{"compound": "CoTiO3", "space_group": "R-3", "system": "on the r2SCAN+U structure", "method": "CAM-B3LYP", "theoretical bandgap [eV]": 6.97, "expt.": "band gap 2.28 eV"}
{"compound": "orthorhombic Ge1 Te4 Zr1", "space_group": "Cmc21", "method": "HSEsol", "theoretical bandgap [eV]": 0.71, "expt.": "optical gap 0.5 eV (roughly, an indirect gap, at room temperature, from a Tauc plot, on bulk flakes)"}
{"compound": "hexagonal yttrium indium oxide", "space_group": "P63cm", "method": "B3LYP", "theoretical bandgap [eV]": 3.83, "expt.": "band gap 3.8 eV (powder, diffuse reflectance edge)"}
{"compound": "magnesia (MgO)", "method": "revPBE+D3", "theoretical bandgap [eV]": 4.93, "expt.": "band gap 7.7 eV (approximate)"}